* SrRhO6Br (space group P312): DFT-HSE06 calculated band-gap energy 2.65 eV
* cubic SrFeO$_{3}$, +2% biaxial strain in the (001) plane, other dimensions held: PBEsol+DMFT calculated band-gap energy 0.00 eV [expt.: SrFeO3 (Pm-3m): band gap 0.0 eV (film, ellipsometry)]
* ZrPt$_{2}$Se$_{4}$Te$_{2}$ (space group Cm): HSE06+D3(BJ) calculated band-gap energy 0.39 eV
* PbHg$_{5}$Se$_{6}$ (space group C2/m): DFT-HSE06 calculated band-gap energy 0.00 eV